Within DFT (r2SCAN), Cd1 Hg1 Se2 [P$\bar{4}$m2] (+0.5% isotropic strain within the (001) plane) is found to have an energy relative to the unstrained cell of 0.152 meV/atom and a mean in-plane stress, positive in tension of 0.196 GPa.
Within rigid-ion Morse (force field), O6 Sn1 Sr2 Ti1 [Fm$\bar{3}$m] (+1% isotropic strain within the (001) plane) is found to have an energy relative to the unstrained cell of 2.173 meV/atom and a mean in-plane stress, positive in tension of 2.686 GPa.
Within HSEsol, Mg1 O4 Zn3 [Pm] is found to have a calculated band gap of 2.83 eV. Experiment gives Mg1 O4 Zn3 (alloy, P63mc) a band gap of 3.83 eV (film, optical absorption).
Within MACE-MPA-0 (machine-learned potential), Cd1 Pb2 [I4/mmm] is found to have a volume of 29.1 Å³/atom.
B6 In1 N7 [Fmm2] was studied in r2SCAN+rVV10, where its hole mass (harmonic mean over directions) equals 1.171 m_e.
Ge6 Si5 Sn1 [Pmm2] (under uniaxial strain of +1.5% in the [010] direction) was studied in DFT (LDA) (remark: doubtful: the gap is so narrow that the bands may be crossed or inverted), where its calculated smallest direct gap equals 0.154 eV.
Within r2SCAN+rVV10, S1 Se1 Sn2 [R$\bar{3}$m] is found to have a calculated band gap of 0.00 eV.
Cd1 S2 Zn1 [P$\bar{4}$m2] was studied in HSE06@PBE, where its calculated smallest direct gap equals 2.340 eV.
Within DFT-PBE, Al1 In2 N3 [I$\bar{4}$m2] is found to have an elastic constant C33 of 192.9 GPa and an elastic constant C44 of 93.70 GPa.
Au2 Gd3 In1 Pt1 [Pnma] was studied in PBE+U, where its magnetic moment equals 3.14 μB/atom.
Ti$_{2}$CGe MAX phase (under uniaxial strain of -0.75% in the [0001] direction) was studied in DFT-PBEsol, where its volume equals 13.0 Å³/atom.
Within DFT (LDA), Al3 As2 Sb1 [Cm] (+3% isotropic strain within the (001) plane) is found to have a calculated band gap of 1.02 eV.